Simulation summary

compound  symmetry  case  experimental value  method  remark  highest-frequency Γ mode without LO–TO splitting [cm-1]
trigonal lanthanum yttrium sulfide (La3YS6)  P3m1  -0.5% biaxial strain in the (11-20) plane  -  PBEsol  without LO-TO splitting  296
orthorhombic KRbH2I4  I222  -  -  HSE06  without LO-TO splitting  685
Ca4N2ClI  P-6m2  -1% uniaxial strain along [11-20]  -  HSE06  without LO-TO splitting  501
tetragonal strontium silver lithium germanide (SrAgLiGe2)  I-4m2  on the lattice of SrAgCuGe2  -  PET-OMat-S (machine-learned potential)  without LO-TO splitting  347
rhombohedral rubidium thallium selenide (RbTlSe)  R3m  -  -  PET-OMAD-S (machine-learned potential)  without LO-TO splitting  125
cubic Mn-Au-Ga compound MnAu2Ga  Fm-3m  -1.2% uniaxial strain along [110]  -  r2SCAN  without LO-TO splitting  168
rhombohedral SnLiNO  R3m  -  -  SevenNet-l3i5 (machine-learned potential)  without LO-TO splitting  578
TaMoW6  Cmmm  -  -  PET-OMat-S (machine-learned potential)  without LO-TO splitting  228
rhombohedral Ba-Pd-Zn compound BaPdZn2  R-3m  +3.6% biaxial strain in the (0001) plane  -  optB88-vdW  without LO-TO splitting  169
tetragonal V-W compound V7W  I4/mmm  -  -  PBEsol  without LO-TO splitting  282
monoclinic ZrSSe  P21/m  +0.75% biaxial strain in the (100) plane  -  HSE06+D3  without LO-TO splitting  316
pyrite-type SnO2  Pa-3  +2.25% shear strain between [110] and [001]  unstrained SnO2 (rutile (cassiterite), P42/mnm): highest zone-centre phonon = 773 cm⁻¹ (Raman)  r2SCAN  without LO-TO splitting  658
VNb2Mn3  P4/mmm  -  -  PBEsol  without LO-TO splitting  337
tetragonal Hf-Ti-Nb-Ga compound HfTiNbGa  P4mm  -  -  HSE06  without LO-TO splitting  258
c-Zr3N4  I-43d  -2% biaxial strain in the (001) plane  -  PBEsol  without LO-TO splitting  676
CaCu2P2  I4/mmm  -  -  r2SCAN  without LO-TO splitting  374
monoclinic Bi4SOSe2Cl4  Cm  +1.5% uniaxial strain along [001]  -  PET-OMat-S+D3(BJ) (machine-learned potential)  doubtful: it relaxed to a cell whose proportions differ from the given one's by over 8%; without LO-TO splitting  423
ScInSe2  P63/mmc  +2% biaxial strain in the (0001) plane  -  PBEsol  without LO-TO splitting  277
trigonal Ga4Te3Se  P3m1  at 6 GPa  -  LDA  without LO-TO splitting  325
orthorhombic Ni2LaSbC  Cmcm  -  -  r2SCAN  without LO-TO splitting  883
hexagonal Zr-Pt-Ru-Zn compound Zr3Pt2RuZn3  P-62m  -  -  PBEsol  without LO-TO splitting  221
monoclinic scandium indium oxide (Sc7InO12)  Pm  -  -  PBEsol  without LO-TO splitting  662
tetragonal calcium molybdenum selenide (CaMoSe4)  I41/a  on the lattice of SrMoSe4  -  PBEsol  without LO-TO splitting  334
half-Heusler BiMgCu  -  at 3 GPa  -  HISS  without LO-TO splitting  202